Computed values

Vanadium incorporated on the Ti sublattice (site 2 of 2) in Ti₃SnC [#12] (1 in 18) was studied in PET-MAD-S 1.6 (machine-learned potential) (remark: doubtful), where its ΔE_sub equals 0.62 eV.
Within r2SCAN meta-GGA, Ba₃SrPt₄Te₄ [#12] is found to have a formation enthalpy of -1.28 eV per atom.
Within EV93, the TaW₂Mo₈ (110) surface [#12] (4.1 Å film) is found to have an electron work function of 3.57 eV.
A neutral La vacancy (VLa) (site 1 of 2) in SrLa₂ZrO₆ [#146] (70-atom cell) was studied in RS-DDH (remark: doubtful), where its calculated largest Eg near the Fermi energy equals 3.202 eV.
Hf₂NbMn₈Al [#156] was studied in optB88-vdW, where its D(E) averaged from about 0.4 eV below to about 0.4 eV above EF equals 1.224 states/eV per atom, its degree of spin polarisation around EF equals 2.49 % and its maximum local spin moment equals 0.503 Bohr magnetons.
the Sc₆PAs₅ (010) surface [#12] (17.1 Å film) was studied in r2SCAN+D3(BJ), where its D(E) averaged from about 0.2 eV below to about 0.2 eV above EF equals 0.164 states/eV per atom.
Au incorporated on the Pd sublattice (AuPd) in CaMgPd₂Si₂ [#164] (1 in 18) was studied in HSE06 hybrid DFT, where its ΔE_sub equals 0.78 eV.
Within DFT-LDA, the (11-20) surface of BaCaCu2Si2 [P-3m1] (8.2 Å film) is found to have a D(E) averaged from about 0.2 eV below to about 0.2 eV above EF of 0.929 states/eV per atom.
Within DFT (PBEsol), Bi incorporated on the Ti sublattice (BiTi) (site 1 of 2) in La₂Ti₂SiO₉ [#12] (1 in 4) is found to have a calculated energy gap between occupied and unoccupied states of 0.000 eV.
Within AM05, P incorporated on the Se sublattice (PSe) (3-fold site) in a sheet of PtTa₂S₂Se₄ (12.5% P) is found to have a D(E) averaged from about 0.4 eV below to about 0.4 eV above EF of 0.259 states/eV per atom.
Within AM05, MgLu2B6 [P6/mmm] (remark: doubtful: it includes the strain energy of another functional's geometry) is found to have a formation enthalpy of -0.52 eV per atom.
Within vdW-DF2, a neutral Zr-on-Co antisite in MgZrCo4 [F-43m] (24-atom cell, from the pure elements) (remark: doubtful: it includes the strain energy of another functional's geometry) is found to have an energy of formation of 1.89 eV.
O substituting for S (2-fold site) in PdGeS2Se [C2/m] (1 in 12) was studied in r2SCAN meta-GGA (remark: doubtful: it includes the strain energy of another functional's geometry), where its ΔE_sub equals -1.37 eV.
Within WC, B2 MnPd [Pm-3m] is found to have a D(E) averaged from about 0.4 eV below to about 0.4 eV above EF of 0.634 states/eV per atom and a maximum local spin moment of 4.005 Bohr magnetons. In the lab, MnPd (P4/mmm) shows an ordered moment of 4.4 μB (for Mn, neutron diffraction).
Within r2SCAN meta-GGA, a (001) slab of calcium diselenite (CaSe₂O₅) [#15] (13.4 Å film) is found to have a specific surface energy of 0.25 J/m².
Within r2SCAN meta-GGA, a neutral Se-on-S antisite (SeS) (site 2 of 2) in Pb₄S₃Se [#65] (32-atom cell) is found to have an average outward movement of the atoms coordinating the defect site of 0.052 Å and a greatest distance moved by any host atom of 0.052 Å.
Within OFR2, a neutral vanadium vacancy (Vac_V) in Hf₂NbVN₄ [#8] (32-atom cell, from the pure elements) (remark: doubtful: it includes the strain energy of another functional's geometry) is found to have an energy of formation of 0.89 eV.
Cd incorporated on the Al sublattice (CdAl) (6-fold site) in Ba₃Mg₂Al₇ [#166] (1 in 28) was studied in r2SCAN meta-GGA, where its cell parameter a equals 6.026 Å, its unit-cell parameter c equals 28.55 Å, its average bond length at the dopant site (6 nearest neighbors) equals 3.021 Å and its change in average atomic volume equals 0.616 %.
Within DFT-LDA, a (010) film of CuGeSiP3 (about 8 Å thick (on the ordered crystal's own axes), with As for the outermost P) is found to have an E_vac − E_VBM of 5.19 eV.
HfCuGe₂ [#129] was studied in vdW-DF3-opt1 (remark: doubtful: it includes the strain energy of another functional's geometry), where its formation enthalpy equals -0.45 eV per atom.
Within MACE-MPA-0+D3(BJ) (machine-learned potential), Cs₈K₂Cu₂O₄TeS [#139] is found to have a formation enthalpy of -1.10 eV per atom.
The (10-10) surface of ScCu3Ga2 [P63/mmc] (3.6 Å film) was studied in DFT (PBEsol), where its electron work function equals 4.33 eV.
Within HSE06+D3(BJ), Ir incorporated on the Se sublattice (IrSe) in beta-indium monoselenide [#194] (1 in 16) is found to have a calculated largest Eg near the Fermi energy of 0.739 eV, a calculated energy gap between occupied and unoccupied states of 0.040 eV and a maximum local spin moment of 0.197 Bohr magnetons. Measurements on undoped InSe (P63/mmc) find a band gap of 1.27 eV (300 K, optical absorption).
the La₄SSe₅ (100) surface [#71] (4.3 Å film) was studied in PET-OMat-S (machine-learned potential), where its specific surface energy equals 0.52 J/m².